Computed values

Q: What does HSE06 give for ordered La₃MnIn₀.₅Ga₀.₅S₇ [P3] (alternating spin-up and spin-down (0001) planes)?
A: The magnetic moment is 0.00 μB per atom.

Q: What does PBEsol give for Cs₃RhClF₅ [Cm]?
A: The formation energy is -2.21 eV per atom.

Task: estimate the SCAN+rVV10 result for C₁₂H₉NOS₂ [P2₁/c] (P = 1 GPa).
Answer: calculated smallest direct gap 2.711 eV

Task: estimate the PBE0-1/3 result for Ga7AlAs2Sb6 [Pm].
Answer: calculated smallest direct gap 1.441 eV

Q: What does PET-OMAD-S+D3(BJ) (machine-learned potential) give for CaZnSiGeN₄ [I-4] ((001) in-plane biaxial strain of +2%)?
A: The energy relative to the unstrained cell is 2.972 meV/atom and the mean in-plane stress, positive in tension is 2.233 GPa.

Task: estimate the WC result for ordered CoRuGe₀.₅Si₀.₅ [P4mm] (remark: doubtful: it includes the strain energy of another functional's geometry).
Answer: formation energy 0.02 eV per atom

Q: What does PBEsol give for LiBGeO₄ [I-4]?
A: The static dielectric constant is 6.6.
Experiment gives it a static permittivity of 6.28 (polycrystal, 97% dense, Hakki-Coleman microwave resonator).

Task: estimate the HSE06+D3 result for tungsten sulfoselenide (WSeS) [C2/m].
Answer: volume 19.1 Å³ per atom